First-principles data

intermetallic Li$_2$CuBi (space group Fm$\bar{3}$m), at 8 GPa; PBEsol; lattice constant a 6.132 Å; density 8.249 g/cm³; mean distance to the nearest neighbour 2.655 Å; shortest distance from Li to its first shell of neighbours 2.655 Å; longest distance from Li to its first shell of neighbours 2.655 Å; change in volume -12.27 %
vanadium niobium oxide VNbO$_4$ (space group Cmmm), +1.6% biaxial strain in the (001) plane; PBEsol; lattice constant a 6.674 Å; lattice constant b 6.767 Å; lattice constant c 2.913 Å; density 5.247 g/cm³; mean distance to the nearest neighbour 1.983 Å; shortest distance from Nb to its first shell of neighbours 2.010 Å
titanium tungsten oxide TiWO$_5$ (space group I4mm), at 8 GPa; PBE; lattice constant a 5.142 Å; lattice constant c 8.855 Å; density 4.422 g/cm³; mean distance to the nearest neighbour 1.833 Å; mean distance from the Ti site to its 5 nearest neighbours 1.861 Å
technetium mononitride (space group P6$_3$/mmc); PBE; lattice constant a 2.807 Å; lattice constant c 5.668 Å; density 9.612 g/cm³; mean distance to the nearest neighbour 2.153 Å; shortest distance from Tc to another atom 2.153 Å
BiMnPdSb (space group P3m1), -0.75% biaxial strain in the (0001) plane; PBEsol; lattice constant a 4.148 Å; lattice constant c 5.588 Å; density 9.812 g/cm³; mean distance to the nearest neighbour 2.733 Å; shortest distance from Pd to its first shell of neighbours 2.700 Å; longest distance from Pd to its first shell of neighbours 2.888 Å
ruthenium iridium silicide RuIrSi$_4$ (space group R$\bar{3}$m), +0.5% biaxial strain in the (0001) plane; PBE; lattice constant a 4.050 Å; lattice constant c 19.61 Å; density 7.251 g/cm³; mean distance to the nearest neighbour 2.460 Å; shortest distance from Si to its first shell of neighbours 2.451 Å; longest distance from Si to its first shell of neighbours 2.491 Å
cesium lithium chromium oxide Cs$_2$Li$_2$CrO$_4$ (space group P$\bar{1}$); PBE+U; lattice constant a 5.770 Å; lattice constant b 5.891 Å; lattice constant c 9.622 Å
yttrium aluminum nitride YAlN$_2$ (space group R$\bar{3}$m), at 12 GPa; PBEsol; lattice constant a 3.135 Å; lattice constant c 15.06 Å; density 5.590 g/cm³; mean distance to the nearest neighbour 2.159 Å; mean distance from the Y site to its 6 nearest neighbours 2.304 Å
TiMo (space group Cmmm), +1% uniaxial strain along [010]; PBE; lattice constant a 3.164 Å; lattice constant b 4.713 Å; lattice constant c 4.288 Å; density 7.468 g/cm³; mean distance to the nearest neighbour 2.664 Å; shortest distance from Ti to its first shell of neighbours 2.664 Å
hafnium molybdenum iron antimonide HfMoFe$_2$Sb$_2$ (space group R3m), +1% biaxial strain in the (0001) plane; PBEsol; lattice constant a 4.229 Å; lattice constant c 20.16 Å; density 10.05 g/cm³; mean distance to the nearest neighbour 2.473 Å; shortest distance from Hf to its first shell of neighbours 2.606 Å; longest distance from Hf to its first shell of neighbours 2.985 Å
S$_3$SeSn$_2$ (space group P3m1); PBE+D3(BJ); lattice constant a 3.711 Å; lattice constant c 11.73 Å; density 4.897 g/cm³; mean distance to the nearest neighbour 2.613 Å; shortest distance from Se to its first shell of neighbours 2.691 Å; longest distance from Se to its first shell of neighbours 2.691 Å
B-Nb2O5 (space group C2/c); PBE+D3(BJ); lattice constant a 12.82 Å; lattice constant b 4.894 Å; lattice constant c 5.577 Å; density 5.213 g/cm³; β of the conventional cell 104.6 ° [measured: a = 12.73 Å (crystal structure determination, on the paper's own axes), density = 5.29 g/cm³ (B, X-ray)]
ScMo2Cr (space group P2/m), -1% biaxial strain in the (100) plane; PBEsol; lattice constant a 2.781 Å; lattice constant b 4.265 Å; lattice constant c 5.162 Å; density 7.952 g/cm³; mean distance to the nearest neighbour 2.623 Å; shortest distance from Cr to its first shell of neighbours 2.599 Å
C$_3$GeSi$_3$Sn (space group Pmm2); PBE; lattice constant a 3.138 Å; lattice constant b 7.379 Å; lattice constant c 4.774 Å; density 4.681 g/cm³; mean distance to the nearest neighbour 2.028 Å
NiPt (space group R-3m); PBE; lattice constant a 2.714 Å; lattice constant c 12.76 Å; density 15.54 g/cm³; mean distance to the nearest neighbour 2.641 Å; shortest distance from Ni to its first shell of neighbours 2.641 Å; longest distance from Ni to its first shell of neighbours 2.714 Å
N-phase sodium niobium oxide, +2.4% biaxial strain in the (0001) plane; PBEsol; lattice constant a 5.615 Å; lattice constant c 13.50 Å; density 4.429 g/cm³; mean distance to the nearest neighbour 2.021 Å; shortest distance from Na to its first shell of neighbours 2.524 Å; longest distance from Na to its first shell of neighbours 2.569 Å [measured: unstrained NaNbO3 (R3c): a = 5.486, c = 13.73 Å (84 K, diffraction); unstrained NaNbO3 (natroniobite): density = 4.4 g/cm³ (natural mineral, specific gravity)]